{"formula": "In2Ga5AlN8", "sg": "P3m1, trigonal", "case": "-1.6% biaxial strain in the (0001) plane", "xc": "PET-OMAD-S (machine-learned potential)", "energy relative to the unstrained cell [meV/atom]": 6.946, "mean in-plane stress, positive in tension [GPa]": -5.847}
{"formula": "GaAl2P3", "sg": "P3m1, trigonal", "xc": "DFT (PBEsol)", "hole mass (harmonic mean over directions) [m_e]": 0.285}
{"formula": "Si3C", "sg": "R3m", "xc": "GFN1-xTB (tight binding)", "remark": "doubtful: it relaxed to a cell whose proportions differ from the given one's by over 8%", "volume [Å³ per atom]": 16.3}
{"formula": "Sc3GaC", "sg": "Pm-3m", "xc": "PET-MAD-S 1.6 (machine-learned potential)", "formation energy [eV per atom]": -0.82}
{"formula": "magnesium sulphate", "sg": "Cmcm, orthorhombic", "case": "-0.75% uniaxial strain along [010]", "xc": "DFT (PBEsol)", "electron effective mass [electron masses]": 0.50}
{"formula": "Pb2ZrSnO6", "sg": "R3m, rhombohedral", "case": "at 7.5 GPa", "xc": "CHGNet 0.3.0 (machine-learned potential)", "volume [Å³ per atom]": 14.0}
{"formula": "anatase HfO2", "sg": "I41/amd", "case": "-1% biaxial strain in the (001) plane", "xc": "DFT (PBEsol)", "remark": "doubtful", "hole mass (harmonic mean over directions) [m_e]": 1.143}
{"formula": "Bi2TeSe", "sg": "P3m1, trigonal", "case": "-1% biaxial strain in the (0001) plane", "xc": "PBE+D3(BJ)", "lattice constant a [Å]": 4.281, "lattice constant c [Å]": 23.43, "density [g/cm³]": 8.368, "mean distance to the nearest neighbour [Å]": 3.010, "shortest distance from Se to its first shell of neighbours [Å]": 2.894, "longest distance from Se to its first shell of neighbours [Å]": 3.109}
{"formula": "AlGa", "sg": "P4/mmm", "case": "at 8 GPa", "xc": "DFT (PBE)", "remark": "without LO-TO splitting", "highest zone-center phonon [cm⁻¹]": 284}
{"formula": "Hf3Nb2C5", "sg": "R-3m, rhombohedral", "case": "at 10 GPa", "xc": "LAK", "computed band gap [eV]": 0.00}
{"formula": "BiTiO3", "sg": "Pm-3m, cubic", "case": "at 6 GPa", "xc": "DFT (PBE)", "volume [Å³ per atom]": 12.1}
{"formula": "Pb4SSeTe2", "sg": "Pm", "xc": "DFT (PBE)", "remark": "doubtful: it includes the strain energy of another functional's geometry", "formation energy [eV per atom]": -0.41}
{"formula": "CV2", "sg": "P-3m1, trigonal", "xc": "DFT (r2SCAN)", "volume [Å³ per atom]": 10.8, "lab value": "CV2 (Pbcn): volume = 10.99 Å³/atom (diffraction)"}
{"formula": "Sr2Pb2O3S", "sg": "Fmm2", "case": "+0.8% biaxial strain in the (001) plane", "xc": "HSE06@PBE", "computed smallest direct gap [eV]": 1.174}
{"formula": "hexagonal lanthanum(III) bromide", "xc": "PET-MAD-S 1.6 (machine-learned potential)", "volume [Å³ per atom]": 31.5, "lab value": "volume = 30.98 Å³/atom (diffraction)"}
{"formula": "Al4As3Sb", "sg": "Pmm2", "case": "-2.4% biaxial strain in the (100) plane", "xc": "DFT-LDA", "volume [Å³ per atom]": 23.0}
{"formula": "NaV8O13", "sg": "P1, triclinic", "xc": "PBE+U", "formation energy [eV per atom]": -2.45}
{"formula": "Ga4Al2SbPAs4", "sg": "C2, monoclinic", "case": "-2% biaxial strain in the (001) plane", "xc": "DFT (PBEsol)", "volume [Å³ per atom]": 22.7}
{"formula": "lithium indium ditelluride", "sg": "R-3m, rhombohedral", "xc": "DFT (PBEsol)", "remark": "doubtful", "density of states within about 0.2 eV of the Fermi level [states/eV per atom]": 0.226}
{"formula": "HfNbO4", "sg": "P-4m2", "xc": "PET-OMAD-S (machine-learned potential)", "volume [Å³ per atom]": 10.6}
{"formula": "arsenic(II) sulfide", "sg": "C2/c, monoclinic", "xc": "r²SCAN+D3(BJ)", "density [g/cm³]": 3.561, "mean distance to the nearest neighbour [Å]": 2.233, "lattice constant a [Å]": 9.941, "lattice constant b [Å]": 9.238, "lattice constant c [Å]": 8.913, "β of the conventional cell [°]": 102.8, "lab value": "a = 9.958, b = 9.311, c = 8.867 Å (single crystal, single-crystal X-ray diffraction, on the paper's own axes); AsS (realgar, P21/c): density = 3.56 g/cm³ (298 K)"}
{"formula": "germanium(II) sulfide", "sg": "R3m, rhombohedral", "xc": "GW (G0W0 from PBE)", "remark": "doubtful: the step to a band edge, which was taken from another method's bands, may not hold here", "computed band gap [eV]": 0.20, "lab value": "GeS (orthorhombic, Pnma): band gap = 1.8 eV"}
{"formula": "aluminium nitride", "case": "-4.5% uniaxial strain along [11-20]", "xc": "DFT (r2SCAN)", "computed smallest direct gap [eV]": 4.793, "lab value": "unstrained AlN (adamantine, P63mc): band gap = 6.2 eV (300 K)"}
{"formula": "GaAl5N6", "sg": "P31m, trigonal", "case": "-2% biaxial strain in the (11-20) plane", "xc": "HSE06@PBE", "computed smallest direct gap [eV]": 5.121}
{"formula": "WMoTe4", "case": "sheet", "xc": "hybrid DFT (HSE06)", "electron affinity [eV]": 3.45}
{"formula": "Sn5SSe4", "sg": "R-3m, rhombohedral", "case": "-0.5% biaxial strain in the (0001) plane", "xc": "DFT-LDA", "volume [Å³ per atom]": 25.0}
{"formula": "GeSiO4", "sg": "Cmmm, orthorhombic", "xc": "DFT (PBEsol)", "lattice constant a [Å]": 6.062, "lattice constant b [Å]": 6.129, "lattice constant c [Å]": 2.785, "density [g/cm³]": 5.286, "mean distance to the nearest neighbour [Å]": 1.809, "shortest distance from O to its first shell of neighbours [Å]": 1.799}
{"formula": "BaMnSb2", "sg": "I4/mmm, tetragonal", "case": "+1% biaxial strain in the (001) plane", "xc": "PET-OMat-S (machine-learned potential)", "volume [Å³ per atom]": 30.9, "lab value": "unstrained BaMnSb2 (I4/mmm): volume = 31.22 Å³/atom (diffraction)"}
{"formula": "PtPdSi2", "sg": "P21/m, monoclinic", "xc": "DFT (PBE)", "lattice constant a [Å]": 5.617, "lattice constant b [Å]": 3.586, "lattice constant c [Å]": 6.046, "density [g/cm³]": 9.754, "mean distance to the nearest neighbour [Å]": 2.445, "β of the conventional cell [°]": 90.15}
{"formula": "SnPtS4", "case": "ultrathin sheet", "xc": "optB88-vdW", "ionization energy [eV]": 6.16}
{"formula": "wurtzite indium(III) antimonide", "sg": "P63mc, hexagonal", "case": "+3.6% uniaxial strain along [11-20], other dimensions held", "xc": "DFT (PBE)", "remark": "without LO-TO splitting", "highest zone-center phonon [cm⁻¹]": 158, "lab value": "unstrained InSb (zinc blende, F-43m): highest zone-centre phonon = 180 cm⁻¹ (Raman spectroscopy)"}
{"formula": "WNb", "sg": "Cmmm", "xc": "DFT-LDA", "density [g/cm³]": 14.21, "mean distance to the nearest neighbour [Å]": 2.754, "lattice constant a [Å]": 3.187, "lattice constant b [Å]": 4.493, "lattice constant c [Å]": 4.517, "mean distance from the Nb site to its 8 nearest neighbours [Å]": 2.759}